Calculated properties

Q: What does hybrid DFT (HSE06) give for Cd₆S₅Te (R3, no. 146) (at 6 GPa)?
A: The cell volume per atom is 24.7 Å^3/atom.

Task: estimate the DFT (LDA) result for Sr₂Au₃AlPb₄ (P4̄m2, no. 115) (remark: doubtful: it includes the strain energy of another functional's geometry).
Answer: formation energy -0.38 eV atom⁻¹

Task: estimate the DFT (r2SCAN) result for Mn₃Fe₉Co₂Ni (Cm, no. 8).
Answer: net spin moment 2.68 μB/atom

Q: What does rev-vdW-DF2 give for Ti3CrSe8 (P-3m1)?
A: The formation energy is -0.97 eV atom⁻¹.

Q: What does DFT (LDA) give for B2S2O9 (C2) (+0.5% biaxial strain in the (001) plane)?
A: The electron band mass is 1.02 m₀.

Task: estimate the rSCAN result for Mo₂Zr₂S₅Te₃ (P3m1, no. 156) (on the lattice of Mo2W2S5Te3).
Answer: electronic DOS in a window of about ±0.4 eV centered on the Fermi energy 0.317 states/eV per atom, spin polarization P close to the Fermi level 18.71 % and highest spin moment of any atom 0.412 μ_B

Task: estimate the DFT (LDA) result for Mo₂ReS₄Se₂ (Cm, no. 8) (at 2 GPa).
Answer: calculated Eg 0.00 eV

Q: What does hybrid DFT (HSE06) give for wolframite-type manganese molybdate (P2/c, no. 13) (-0.75% biaxial strain in the (001) plane)?
A: The calculated Eg is 1.60 eV.

Task: estimate the DFT (r2SCAN) result for MnCu₄Al₅ (P4/mmm, no. 123).
Answer: net spin moment 0.23 μB/atom

Task: estimate the AM05 result for YZnIn (P-62m).
Answer: electronic DOS in a window of about ±0.2 eV centered on the Fermi energy 0.170 states/eV per atom

Q: What does DFT (PBEsol) give for Hf3Ir (Pm-3n)?
A: The formation energy is -0.46 eV atom⁻¹.

Task: estimate the DFT (PBEsol) result for ordered Ba₀.₅Ca₀.₅O (P4/mmm, no. 123).
Answer: bulk modulus B0 90 GPa

Task: estimate the DFT (r2SCAN) result for VNi₄Si₅ (P3m1, no. 156) (on the lattice of VPt4Si5).
Answer: average nearest-neighbour interatomic distance 2.398 Å and average distance from the Ni site to its 8 nearest neighbors 2.564 Å

Q: What does HSE06+D3 give for C14H20CuF12N2O2 (P2/c) (at 1.5 GPa)?
A: The cell volume per atom is 8.7 Å^3/atom.
Measurements on C14H20CuF12N2O2 (P2/c) at ambient pressure find a volume of 10.31 Å³/atom (295 K, diffraction).

Q: What does DFT (PBEsol) give for V2CSb (P63/mmc) (+1.5% biaxial strain in the (0001) plane)?
A: The electronic DOS in a window of about ±0.2 eV centered on the Fermi energy is 0.986 states/eV per atom, the strain energy per atom is 5.187 meV/atom and the direction-averaged in-plane stress σip (positive for tension) is 4.441 GPa.

Q: What does DFT (r2SCAN) give for Mg₂ZrCrN₄ (P2/m, no. 10)?
A: The electronic DOS in a window of about ±0.2 eV centered on the Fermi energy is 0.235 states/eV per atom, the spin polarization P close to the Fermi level is 98.23 % and the highest spin moment of any atom is 2.439 μ_B.